First-principles data

The Mn(Cu) defect (site 2 of 2) in Cu2CdSiSe4 (I-4, #82) (12.5% Mn-doped) was studied in DFT (LDA) (remark: doubtful: the moment doesn't fit the electron count, so bands are partly filled on this k-mesh), where its total spin magnetic moment of the cell equals 4.155 Bohr magnetons and its max. atomic spin moment ms equals 3.840 Bohr magnetons. A sheet of P-gold(I) bromide (N = 3 layers) was studied in revTPSS, where its IP equals 5.28 eV. ordered ZnSe0.5S0.5 (P-4m2, #115) was studied in DFT-PBEsol, where its theoretical density equals 4.846 g/cm^3, its nearest-neighbor distance averaged over all atoms equals 2.358 Å, its average distance from S to its 4 nearest neighbors equals 2.337 Å and its average distance from Se to its 4 nearest neighbors equals 2.421 Å. The Si(i)^0 defect in α-ThSi2-type lanthanum disilicide (I41/amd, #141) (30-atom host supercell) was studied in DFT-r2SCAN, where its largest displacement magnitude among host-lattice atoms equals 0.466 Å. The Sn(Sb) defect (next to 1 Ga and 3 In) in InGa2AsSb2 (P3m1, #156) (1 out of 8) was studied in PET-OMat-S (machine-learned potential), where its substitutional energy equals 0.55 eV. Sr substituting for K (site 4 of 4) in K6Cl5Br (P2/m) (1 in 12) was studied in DFT-PBE, where its lattice constant a equals 7.968 Å, its b equals 4.607 Å, its cell length c equals 11.22 Å, its average of the 6 shortest interatomic distances from the doping site equals 3.002 Å and its lattice volume change on a per-atom basis equals 2.917 %. Within DFT-r2SCAN, Pb substituting for Ga (site 1 of 2) in GaAlN2 (P3m1) (1 in 8) is found to have a lattice constant a of 3.175 Å, a cell length c of 10.35 Å, an average of the 4 shortest interatomic distances from the doping site of 2.221 Å and a lattice volume change on a per-atom basis of 3.733 %. Within DFT (LDA), a sheet of ordered BiSbSe0.5Te2.5 (C2/m, #12) (1L nanosheet) (remark: doubtful: it includes the strain energy of another functional's geometry) is found to have a ΔHf of -0.12 eV atom⁻¹. Within DFT-PBEsol, the (100) facet of thorium oxysulfide (ThOS) (P4/nmm, #129) (7.9-Å-thick slab) is found to have a surface energy per unit area of 1.10 J m-2. Within DFT-PBEsol, Ba2ZrTaO6 (Fm-3m) is found to have a compression modulus of 177 GPa. Within DFT (LDA), a (100) film of HfTi2 (about 7 Å thick ({111} on the underlying cubic axes), with Nb for the outermost Ti) is found to have an electronic density of states near the Fermi level (within about 0.2 eV) of 1.507 states/eV per atom. Within DFT-PBE, Hg substituting for Al (next to 4 As) in Ga3Al3P2As4 (Cm) (11.1% Hg) is found to have a lattice constant a of 13.32 Å, a b of 3.997 Å, a cell length c of 11.43 Å, an average of the 4 shortest interatomic distances from the doping site of 2.616 Å and a lattice volume change on a per-atom basis of 1.163 %. Within PBEsol+D3(BJ), Al2GaP2As(010) surface (Imm2, #44) (11.7-Å-thick slab) is found to have an electron affinity χ of 4.37 eV. The V(N)^0 defect (next to 1 Ga and 3 In) in ordered In0.5Ga0.25Al0.25N (P21, #4) (pure-element reservoirs, 32-atom supercell) was studied in SevenNet-0 (machine-learned potential), where its ΔEf equals 1.59 eV. Within DFT-PBE, a neutral Ba vacancy (site 2 of 2) in BaI2 (P31m) (27-atom cell, Ba-rich) (remark: doubtful) is found to have a ΔEf of 6.64 eV. Within revPBE, Mn2CoNiP2(010) surface (P21/m, #11) (6.8-Å-thick slab) is found to have an electronic density of states near the Fermi level (within about 0.2 eV) of 0.679 states/eV per atom, a DOS spin polarization near EF of -9.90 % and a max. atomic spin moment ms of 3.337 Bohr magnetons. A neutral Ta vacancy (6-fold site) in TaN (P-62m) (36-atom cell) was studied in DFT-PBE, where its electronic density of states near the Fermi level (within about 0.4 eV) equals 0.200 states/eV per atom. The (11-20) surface of AlB2-type YB2 (P6/mmm) (8.2 Å film) was studied in DFT-PBEsol, where its surface energy per unit area equals 2.28 J m-2. Fe2AlB2(100) surface (Cmmm, #65) (5.8-Å-thick slab) was studied in DFT-PBEsol, where its electronic density of states near the Fermi level (within about 0.2 eV) equals 0.812 states/eV per atom, its DOS spin polarization near EF equals -22.57 % and its max. atomic spin moment ms equals 1.244 Bohr magnetons. Within r²SCAN+D3(BJ), a sheet of BiSbSeTe2 (R3m, #160) (1L nanosheet) (remark: doubtful) is found to have an IP of 5.30 eV. Within DFT-PBE, rock-salt PbSe (Fm-3m) is found to have a G_VRH of 26.50 GPa, a Young's modulus E in the Hill approximation of 66.79 GPa, a c11 of 112.6 GPa, a c12 of 13.28 GPa, a c44 of 16.92 GPa and a Poisson's ratio (Voigt–Reuss–Hill average) of 0.260. As measured, PbSe (Fm-3m) has a shear modulus of 25.3 GPa (rock salt, ultrasonic sound velocity), a Young's modulus of 65.2 GPa (300 K, ultrasonic pulse-echo), a C11 of 123.7 GPa (rock salt, 298 K), a C12 of 19.3 GPa (rock salt, 298 K), a C44 of 16 GPa (cubic) and a Poisson's ratio of 0.291 (isotropic average of measured elastic constants). Within DFT-r2SCAN, ordered W0.6Mo0.4(110) surface (I4/mmm, #139) (8.9-Å-thick slab) is found to have a workfunction of 4.80 eV. Within DFT-PBE, WTeO6(10-10) surface (R-3, #148) (5.9-Å-thick slab) (remark: doubtful: it includes the strain energy of another functional's geometry) is found to have a surface energy per unit area of 0.50 J m-2. A sheet of rhombohedral bismuth selenide (N = 3 layers) was studied in DFT (LDA), where its electron affinity χ equals 5.29 eV. The Te(P) defect in Cu2HfP2 (P-3m1, #164) (1 out of 12) was studied in DFT-PBEsol, where its electronic density of states near the Fermi level (within about 0.4 eV) equals 0.196 states/eV per atom. CSi3(11-20) surface (R3m, #160) (10.2-Å-thick slab) was studied in DFT-r2SCAN, where its theoretical energy gap equals 0.00 eV. In3PAsSb (P3m1, #156) was studied in DFT-PBEsol (remark: without LO-TO splitting), where its highest optical phonon frequency at Γ equals 300 1/cm. A (001) film of titanium dioxide (TiO2) (~9 Å thick, outermost O replaced by S) was studied in TPSS, where its IP equals 7.25 eV. ordered BaHf0.5Zr0.5O3 (P4/mmm, #123) was studied in DFT-PBEsol, where its orientationally averaged electronic relative permittivity εr,∞ equals 4.839. Within PET-OMAD-S+D3(BJ) (machine-learned potential), a sheet of hafnium disulfide (HfS2) (P63mc, #186) (N = 4 layers) is found to have a cleavage energy of 0.65 J m-2. Within DFT-PBEsol, the (010) surface of CaCdS2O8 (Amm2) (3.5 Å film) is found to have a surface energy per unit area of 0.35 J m-2. Within DFT-r2SCAN, ordered Sn0.25Ge0.75(11-20) surface (P3m1, #156) (8.3-Å-thick slab passivated with hydrogen) is found to have an electron affinity χ of 3.39 eV.